Simulation summary

We ran DFT (PBEsol) on Ag3Ga (space group P-6m2, no. 187) and found that its bulk modulus is 109 GPa.
We ran r2SCAN meta-GGA on TiPtPd (space group P4/nmm) and found that its atomic volume is 15.4 Å³ per atom.
When Cu2In2STe3 (space group C2, no. 5) is calculated with BEEF-vdW, the formation energy is -0.32 eV atom⁻¹.
We ran HSE06+D3 on BiBr2H (space group P63/mmc, no. 194) (in the YHBr2 lattice) and found that its calculated band gap is 1.31 eV.
We ran DFT (PBEsol) on Al4AsP3 (space group R3m, no. 160) and found that its bulk modulus is 83 GPa.
When NbP2 (space group C2/m) (+0.5% biaxial strain in the (001) plane) is calculated with HSE06 hybrid DFT (remark: doubtful: the cell isn't fully relaxed), the calculated band gap is 0.00 eV.
We ran DFT (PBEsol) on K2NbO6Ti (space group Fm-3m, no. 225) and found that its near-Fermi-level density of states (DOS, window half-width ≈ 0.2 eV) is 0.465 states/eV per atom, its G_VRH is 103.6 GPa, its Hill Young's modulus EH is 258.6 GPa, its C11 is 360.5 GPa, its C12 is 76.92 GPa and its C44 is 83.76 GPa.
We ran MACE-MPA-0 (machine-learned potential) on YNi3Cu2 (space group P6/mmm) (+0.75% biaxial strain in the (0001) plane) and found that its atomic volume is 14.4 Å³ per atom.
When ZrNb3C2N2 (space group Pmmm) is calculated with r2SCAN meta-GGA, the calculated band gap is 0.00 eV.
When hexagonal gallium monotelluride (space group P63/mmc, no. 194) is calculated with TASK, the calculated minimum direct energy gap is 1.686 eV. Experimentally, GaTe (P63/mmc) has a smallest direct gap of 1.45 eV (film, optical transmission).
When CdPbSe2SnTe (space group Imm2, no. 44) is calculated with DFT-LDA (remark: doubtful: it includes the strain energy of another functional's geometry), the energy of mixing ΔE_mix (reference states: Pb2SnSe2Te and Cd2SnSe2Te, both in space group Immm) is 14.36 meV per atom.
We ran CAM-B3LYP on O8Sn3Ti (space group C222, no. 21) and found that its calculated band gap is 7.51 eV.
When Cu2GeS2Se (space group Imm2) (-0.5% biaxial strain in the (001) plane) is calculated with DFT (PBEsol), the calculated band gap is 0.00 eV.
We ran PBEsol+D3(BJ)+SOC on AgSSeY (space group R3m, no. 160) and found that its atomic volume is 20.7 Å³ per atom.
When Ru4Al3In9 (space group P1) (+2.4% biaxial strain in the (001) plane, other dimensions held) is calculated with r2SCAN meta-GGA, the mean NN distance is 2.648 Å, the d_min(In–first shell) is 2.639 Å and the longest In–neighbour distance in the first coordination sphere is 3.354 Å.
When ORb6Te2 (space group Fm-3m, no. 225) is calculated with N12, the hole eff. mass (directional harmonic avg.) is 0.646 m_0.